Simulation summary

| Formula | Symmetry | System | experimental value | Functional | Remark | Result |
|---|---|---|---|---|---|---|
| Cu$_{3}$SbS$_{2}$Te$_{2}$ | Cmm2 | keeping the Cu$_{3}$VS$_{2}$Te$_{2}$ lattice | - | DFT (r2SCAN) | without LO-TO splitting | highest optical phonon frequency at Γ 296 1/cm |
| LaAuS2 | P21/m | +2.4% uniaxial strain along [100] | - | HSEsol | - | theoretical band gap E$_{g}$ 2.25 eV |
| CaInO$_{6}$I | P312 | - | - | DFT-PBEsol | - | atomic volume 13.6 Å3/atom |
| ScCu$_{2}$GaO$_{4}$ | P$\bar{3}$m1 | +1.5% (0001) biaxial strain | - | RS-DDH | - | theoretical band gap E$_{g}$ 2.43 eV |
| BaNiO3 | P63mc | +0.8% uniaxial strain along [1-100] | unstrained BaNiO3 (P63mc): volume = 13.20 Å³/atom (diffraction) | DFT (r2SCAN) | - | atomic volume 13.3 Å3/atom |
| Pd$_{5}$CdP | P4/mmm | - | - | r2SCAN+rVV10+SOC | - | E$_{form}$ -0.49 eV per atom |
| MgPd$_{5}$ | P$\bar{6}$2m | - | - | DFT-PBEsol | - | atomic volume 14.8 Å3/atom |
| Al$_{2}$SiTe | I$\bar{4}$2d | - | - | PET-OMat-S (machine-learned potential) | - | min. optical phonon freq. at Γ (imag. as negative) 72.34 1/cm |